Formula, Symmetry, System, Functional, Remark, Result, experiment
GaAuS₂, "I-42d, tetragonal", -, HSE06, -, lowest ω_opt(Γ) (< 0 if imaginary) -33.13 cm^-1, -
IrLa, "R-3m, rhombohedral", -, HSEsol, without LO-TO splitting, highest-frequency Γ mode without LO–TO splitting 215 cm^-1, -
chalcostibite copper antimony disulfide, -, +2.4% uniaxial strain along [100], r²SCAN+D3(BJ), -, V/N 20.7 Å3/atom, unstrained CuSbS2 (Pnma): volume = 20.70 Å³/atom (diffraction)
CuAl₂, "Pmmm, orthorhombic", -, r2SCAN, doubtful, intraband plasma frequency ω_p (isotropic average) 8.738 eV; ρ_0λ averaged over transport directions 8.277 10⁻¹⁶ Ω m², -
Pb₂NaKBr₆, "R3, rhombohedral", -, LDA, doubtful: it includes the strain energy of another functional's geometry, ΔE_f -1.42 eV atom⁻¹, -
Na2ThAs2, P-3m1, -, r²SCAN+SOC, -, effective mass of electrons 0.64 m₀, -
TiHf, P4/mmm, -, MACE-MPA-0 (machine-learned potential), -, V/N 20.0 Å3/atom, -
Ba2Ta2O7, Imma, +1.2% shear strain between [001] and [010], HSE06, -, calculated energy gap 4.54 eV, -
RuNbZr₂N₄, "Pmm2, orthorhombic", -, HSE06, -, ΔE_f -1.02 eV atom⁻¹, -
Zr₂HfGeO₈, "P2/m, monoclinic", -, PBEsol, -, calculated energy gap 2.26 eV, -
Hg₂La₃, "I4/mmm, tetragonal", -, AM05, -, electronic density of states near the Fermi level (within about 0.2 eV) 1.219 states/eV per atom, -
HfZrMoRh, P4mm, -, r²SCAN+SOC, -, calculated energy gap 0.00 eV, -
CaLaIrGa, Amm2, -, PET-MAD-S 1.6 (machine-learned potential), -, V/N 24.9 Å3/atom, -
AuLaSrSTe₂, "Cmcm, orthorhombic", -1.6% biaxial strain in the (001) plane, r2SCAN, doubtful, ⟨ε_∞⟩ 8.537; long-wavelength refractive index n_∞ averaged over polarisation directions 2.922, -
rock salt zirconium nitride, "Fm-3m, cubic", +1.5% biaxial strain in the (111) plane, HSE06, -, calculated energy gap 0.00 eV, "unstrained ZrN (Fm-3m): band gap = 0 eV (a metal, no gap)"
Al₃In₂PAs₄, "I-4m2, tetragonal", +2.4% shear strain between [001] and [100], PBEsol, -, lowest ω_opt(Γ) (< 0 if imaginary) 46.58 cm^-1, -